| compound | symmetry | system | functional | calculated band-gap energy [eV] | measured |
|---|---|---|---|---|---|
| NbPtS3Se | Pm | - | TPSS | 0.0 | - |
| YInBr6 | C2 | - | DD-RSH-CAM | 5.3 | - |
| K4Au4SeS3 | Pm | - | evGW0@r²SCAN | 3.6 | - |
| In3GaP3Sb | Pmm2 | - | DFT-HSE06 | 0.5 | - |
| As2Se3 | C2/m | uniaxial strain ∥ [100]: +3%, transverse dimensions constant | HISS | 1.3 | unstrained As2Se3 (amorphous): optical gap = 1.76 eV (298 K, Tauc gap) |
| IF | Cmcm | - | r²SCAN+D3(BJ) | 0.8 | - |
| ScZrRu2 | P4/mmm | - | PBEsol+DMFT | 0.0 | - |
| CuCd2GaS4 | I-4 | - | DFT-HSE06 | 1.8 | - |
| CaBiO3 | R3 | at 15 GPa | DFT-HSE06 | 3.5 | - |
| Ag2LuBiTe4 | P2/m | - | DFT-r2SCAN | 0.0 | - |
| KAsF4 | C2 | under biaxial strain of +0.75% in the (001) plane | GW (G0W0 from r²SCAN) | 8.4 | - |
| Au2WS4 | I-42m | lattice fixed to that of Ag2WS4 | DFT-HSE06 | 1.5 | - |
| hcp Ru | - | under uniaxial strain of +3% in the [11-20] direction | DFT (LDA) | 0.0 | unstrained Ru (P63/mmc): band gap = 0 eV (a metal, no gap) |
| K2PtS2 | Cmc2_1 | at a pressure of 4 GPa | WC | 1.2 | - |
| Nb5Al | Cmmm | - | HISS | 0.0 | - |
| BeHgMgSe3 | Imm2 | - | PBE0 | 2.5 | - |